Computed values

beta-indium(II) selenide, two-dimensional structure, N = 2 layers; DFT-LDA; calculated smallest direct gap: 1.009 eV [lab value: bulk InSe (P63/mmc): band gap = 1.27 eV (300 K, optical absorption)]
aluminium nitride, (11-20) surface slab, thickness of about 8 Å, with substitution of the outermost Al by In; vdW-DF-cx; ionization potential: 4.92 eV
NbTiSi4 in Amm2, neutral point defect V_Si (site 2 of 4), 30-atom cell, μi = μi(pure element); SevenNet-l3i5 (machine-learned potential); formation energy: 0.98 eV
rhombohedral elemental antimony, (0001) surface, thickness t = 14.7 Å; PW91+SOC (remark: doubtful); density of states within about 0.2 eV of the Fermi level: 0.126 states/eV per atom
BiTeCl in P63mc, sheet, 4 layers; HSE06 hybrid DFT (remark: doubtful: the step to a band edge, which was taken from another method's bands, may not hold here); work function: 3.87 eV [lab value: BiTeCl (P63mc): work function = 6.2 eV ((001) face, 300 K, secondary photoelectron cutoff)]
aluminum(III) oxide in Pbcn, (010) surface, thickness t = 7.2 Å; PBE+D3(BJ); ionization potential: 6.31 eV
BiSbSeTe2, neutral Te vacancy (site 4 of 4) in a sheet, 20-atom cell; PBEsol+D3(BJ) (remark: doubtful); ionization potential: 4.81 eV
CoFeB in Ima2, neutral point defect Co_Fe, biaxial ε∥ = +1.5% on (001) ≡ {100}_tet, 24 atoms/cell, μi from the pure elements; MACE-MPA-0 (machine-learned potential); formation energy: 0.10 eV
AlBN2 in P3m1, (11-20) surface, thickness t = 5.7 Å; DFT (PBE); surface energy: 0.02 J/m²
In3Ga2As3Sb2 in R3m, (11-20) surface, 6.5 Å film; r2SCAN meta-GGA; electron affinity: 4.48 eV
tricobalt boride in Pnma, (001) surface, thickness t = 10.9 Å; r2SCAN+rVV10; density of states within about 0.2 eV of the Fermi level: 0.729 states/eV per atom; spin polarisation near the Fermi level: -56.56 %; largest spin moment on one atom: 1.820 μB
Ca2P in R-3m, (11-20) surface, thickness t = 14.6 Å; DFT (PBE); mean distance to the nearest neighbour: 2.786 Å; distance between the film's outermost nuclei: 12.71 Å; shortest distance between two atoms: 2.694 Å
GaBSb2 in P-4m2, neutral point defect Sb_Ga, supercell of 64 atoms; DFT (PBE); calculated gap between filled and empty levels: 0.000 eV
NbSSe in P63mc; DFT (PBE); density of states within about 0.2 eV of the Fermi level: 0.907 states/eV per atom
Ga4AlAsP3Sb in Cm; SevenNet-l3i5 (machine-learned potential); bulk modulus: 65 GPa
Zr2MgO5 in Cmcm, (001) surface, thickness t = 5.2 Å; DFT (PBEsol); mean distance to the nearest neighbour: 1.935 Å; distance between the film's outermost nuclei: 4.317 Å; shortest distance between two atoms: 1.837 Å